Simulation summary

At the MACE-MPA-0 (machine-learned potential) level, ScNiC2 in Amm2 shows a volume of 10.7 Å³ per atom.
At the EAM (force field) level, Ti4CuNi in P4/mmm (remark: doubtful: it relaxed to a cell whose proportions differ from the given one's by over 8%) shows a shear modulus (Hill average) of 37.14 GPa, a Young's modulus (Hill average) of 100.5 GPa, an elastic constant C11 of 128.6 GPa, an elastic constant C12 of 104.2 GPa, an elastic constant C13 of 108.3 GPa and an elastic constant C33 of 131.4 GPa.
At the DFT (PBEsol) level, tetragonal BaRhIrSn2 in I-4m2, #119 shows a formation energy of -0.51 eV per atom.
At the DFT (PBEsol) level, Ga7NP3As3 in R3m (at 4.5 GPa) shows a volume of 19.0 Å³ per atom.
According to HSE06 hybrid DFT, hexagonal PdIn in P6/mmm, #191 has a formation energy of -0.67 eV per atom. As measured, PdIn (Pm-3m) has a formation enthalpy of -122.8 kJ/mol, or -0.6364 eV/atom (powder, 320 K, liquid-tin solution calorimetry).
At the DFT (PBEsol) level, trigonal Ce2AgAuGe2 in P3m1, #156 (remark: doubtful) shows a density of states within about 0.2 eV of the Fermi level of 2.699 states/eV per atom.
At the MS0 level, trigonal NbSeS in P3m1, #156 shows a density of states within about 0.4 eV of the Fermi level of 0.516 states/eV per atom.
According to HSEsol, tetragonal BaCuAsF in P4/nmm, #129 has a theoretical band gap of 0.00 eV.
At the HSE06 hybrid DFT level, PtZn in Pmmn shows a bulk modulus of 167 GPa.
At the r2SCAN meta-GGA level, tetragonal Al5PAs2Sb2 in I-4m2, #119 (same cell size and shape as Ga5PAs2Sb2) shows an electron effective mass of 0.24 electron masses.
At the revTPSS level, monoclinic Zr6CN5 in C2/m, #12 (ε_[010] = +1%, uniaxial) shows a density of states within about 0.4 eV of the Fermi level of 0.287 states/eV per atom.
According to r2SCAN+D3(BJ), trigonal HfTaSnTe6 in P3m1, #156 (+3% [1-100] uniaxial strain, lateral dimensions fixed) has a density of states within about 0.2 eV of the Fermi level of 0.414 states/eV per atom, an energy relative to the unstrained cell of 6.369 meV/atom and a uniaxial stress, positive in tension of 2.212 GPa.